DFT results

Calculations on the trigonal Te(0001) surface (6.0 Å film) with r2SCAN yield a calculated E_g (direct) of 1.026 eV. As measured, bulk Te (P3121) has a band gap of 0.33 eV (298 K).
Calculations on a neutral V_{Zr} center (6-fold site) in rhombohedral Zr3Sn3N8 (R-3m) (28-atom cell) with LAK yield a net spin magnetisation per cell of 4 μB and a maximum site-projected spin moment of 0.412 μB.
Calculations on a neutral Sb_{In} center (next to 4 As) in trigonal In3As2Sb (P3m1) (24-atom cell, from the pure elements) with r2SCAN (remark: doubtful) yield a defect formation enthalpy ΔH_f of 1.85 eV.
With PBE, we obtain for the cubic CoCuAl(110) surface (F-43m) (3.9 Å film) a vacuum work function of 4.29 eV.
With PBEsol+U, we obtain for rhombohedral ordered In0.5Ga0.5N (R3m) a calculated energy separation between the highest filled and lowest empty states of 0.155 eV.
Calculations on cubic ZnCo2S4 (Fd-3m) with HSE06 yield a calculated band gap of 1.81 eV.
Calculations on the orthorhombic ZnAl2(001) surface (Immm) (16.9 Å film) with LDA yield a vacuum work function of 4.07 eV.
With SevenNet-0 (machine-learned potential), we obtain for the (101) surface of Th3Si2 (P4/mbm) (5.4 Å film) a surface formation energy of 1.19 J/m^2.
Calculations on triclinic ordered Hf0.25Zr0.75N (P-1) with PBEsol yield a density of states within about 0.4 eV of the Fermi energy of 0.316 states/eV per atom.
With GLLB-SC, we obtain for a sheet of monoclinic ordered W0.5Mo0.5Te2 (C2/m) (2 layers) a calculated E_g (direct) of 1.469 eV.
With PBEsol, we obtain for rhombohedral ordered W0.5Mo0.5B2 (R3m) an E_f of -0.44 eV per atom.
Calculations on cubic Ru (Fm-3m) with r2SCAN+rVV10 yield a volume of 13.4 Å³ per atom. In experiments on Ru (P63/mmc), the volume is 13.57 Å³/atom (diffraction).